crystal, space group, system, theory, V/N [Å³ per atom], experiment
NiVP, "F-43m, cubic", -, DFT-PBEsol, 13.0, -
GeS, R3m, -1% uniaxial strain along [0001], DFT-PBEsol, 19.2, unstrained GeS (Pnma): volume 20.54 Å³/atom (diffraction)